| formula | space group | case | theory | remark | result | experiment |
|---|---|---|---|---|---|---|
| O3-sodium cobalt oxide | R-3m | [1-100] axis strained by +3%, remaining dimensions unchanged | DFT (PBEsol) | without LO-TO splitting | highest zone-center phonon frequency 560 cm⁻¹ | unstrained NaCoO2 (R-3m): highest zone-centre phonon = 586 cm⁻¹ (powder, Raman scattering) |
| C1 Ge2 Sn1 Zr2 | P3m1 | - | r2SCAN+rVV10 | - | volume 21.7 Å³ per atom | - |
| S2 Se1 Sn2 Te3 V1 | P3m1 | - | PBE+D3(BJ) | - | density of states at the Fermi level 0.643 states/eV per atom; spin polarisation near the Fermi level 45.96 %; largest spin moment on one atom 1.440 μB | - |
| Ge1 N4 Si2 | Pm | [010] axis strained by +2%, remaining dimensions unchanged | DFT (LDA) | - | uniaxial stress, positive in tension 9.503 GPa | - |
| cadmium sulfide | P-6m2 | - | DFT (LDA) | - | volume 19.6 Å³ per atom | CdS (F-43m): volume = 24.81 Å³/atom (diffraction) |
| Hg1 Mg1 S2 | P-4m2 | lattice parameters set to CdHgS$_{2}$ values | PET-OMat-S (machine-learned potential) | - | elastic constant C44 25.81 GPa | - |
| Ag1 Co2 Pd1 | P2/m | - | DFT (PBEsol) | - | shortest distance from Ag to its first shell of neighbours 2.646 Å; longest distance from Ag to its first shell of neighbours 2.658 Å | - |
| Hf1 O6 Pb2 Zr1 | Fm-3m | - | DFT (PBE) | doubtful | hole mass (harmonic mean over directions) 1.811 m_e | - |
| lithium cobalt oxide | P6$_{3}$mc | - | DFT (PBE) | - | volume 8.3 Å³ per atom | LiCoO2 (R-3m): volume = 8.04 Å³/atom (298 K, diffraction) |
| V2Hf2S7Se | P3m1 | - | DFT (LDA) | - | net magnetic moment 0.16 μB per atom | - |
| B2 Ir3 Pt3 Ti2 | P4mm | - | DFT (PBE) | - | density of states within about 0.2 eV of the Fermi level 0.498 states/eV per atom | - |
| GeSb2Te4 | - | sheet, on the lattice of SnSb2Te4 | HSE06@PBE | - | ionization potential 5.26 eV | - |
| thallium arsenic selenide | R3m | - | B3PW91 | - | calculated band gap 1.19 eV | band gap = 1.3 eV |
| S3 Se1 Zn4 | P3m1 | biaxially strained by +2% in the (0001) plane | PBE0@PBE | - | calculated smallest direct gap 3.174 eV | - |
| rock-salt vanadium carbide | - | - | DFT (PBEsol) | - | density 5.982 g/cm³; mean distance to the nearest neighbour 2.060 Å; lattice constant a 4.119 Å; mean distance from the V site to its 6 nearest neighbours 2.060 Å | density = 5.71 g/cm³ (cubic), a = 4.154 Å |
| L10 NiFe | - | uniaxial strain ∥ [100]: +1.5% | DFT (PBEsol) | - | density of states within about 0.2 eV of the Fermi level 0.648 states/eV per atom; mean Fermi velocity 4.541 10⁵ m/s; spin polarisation near the Fermi level -36.44 %; largest spin moment on one atom 2.558 μB | unstrained Fe0.5Ni0.5 (alloy, Fm-3m): ordered moment = 2.54 μB (single crystal, for Fe, 300 K, disordered, neutron scattering) |
| Cu1 S3 Ta1 | Pnma | biaxially strained by -1.2% in the (001) plane | PW91 | doubtful: the gap is so narrow that the bands may be inverted | hole mass (harmonic mean over directions) 1.665 m_e | - |
| wurtzite indium phosphide | P6$_{3}$mc | - | DFT (PBE) | - | volume 26.4 Å³ per atom | InP (F-43m): volume = 25.41 Å³/atom (diffraction) |
| Ge1 Mo1 Si3 W1 | Pm | (001) biaxial strain, ε$_{∥}$ = +2%, ε$_{⊥}$ = 0 | DFT (PBEsol) | - | calculated band gap 0.00 eV | - |
| yttrium niobate | P-4m2 | - | rVV10 | - | hole mass (harmonic mean over directions) 1.403 m_e | - |
| Mg3 Mn1 Ni3 O8 | R-3m | - | DFT (r2SCAN) | - | net magnetic moment 0.20 μB per atom | - |
| PtCu2 | Fm-3m | - | DFT (r2SCAN) | - | elastic constant C11 137.8 GPa; elastic constant C12 142.8 GPa; elastic constant C44 -1.96 GPa | - |
| Hf4 N5 Zr1 | R-3m | 6 GPa | DFT (PBE) | - | density of states within about 0.2 eV of the Fermi level 0.296 states/eV per atom | - |
| Ca1 O6 Sr1 Zr2 | I-42m | uniaxial strain ∥ [001]: +1% | HSE06@PBE | - | calculated smallest direct gap 5.694 eV | - |
| Co4Cu3Al7 | P3m1 | +1.6% uniaxial strain along [11-20] | DFT (r2SCAN) | - | density of states within about 0.4 eV of the Fermi level 0.434 states/eV per atom; spin polarisation near the Fermi level -29.05 %; largest spin moment on one atom 1.536 μB | - |
| Ag3 Li1 | I4/mmm | biaxially strained by +1.5% in the (001) plane | SCAN | - | density of states within about 0.2 eV of the Fermi level 0.278 states/eV per atom; mean Fermi velocity 11.26 10⁵ m/s | - |
| Ge1 Sb1 Sc1 Te4 | I-4m2 | - | PET-OMat-S (machine-learned potential) | - | formation energy -0.39 eV per atom | - |
| potassium iodide | P6$_{3}$/mmc | 2 GPa | HSE06@PBE | - | calculated band gap 4.95 eV | KI (Fm-3m) at ambient pressure: band gap = 6.34 eV |
| Ag6 Au1 Co1 In4 | Cm | - | PET-OMat-S (machine-learned potential) | - | formation energy 0.02 eV per atom | - |
| Mg1 O4 Zn3 | P3m1 | biaxially strained by +1% in the (0001) plane | DFT (PBEsol) | - | volume 11.9 Å³ per atom | - |
| Cr2 Ge1 P1 | P-6m2 | - | r2SCAN+rVV10 | - | calculated band gap 0.00 eV | - |
| Au1 Ga1 O2 | P4mm | - | r2SCAN+D3(BJ) | - | mean Fermi velocity 2.203 10⁵ m/s | - |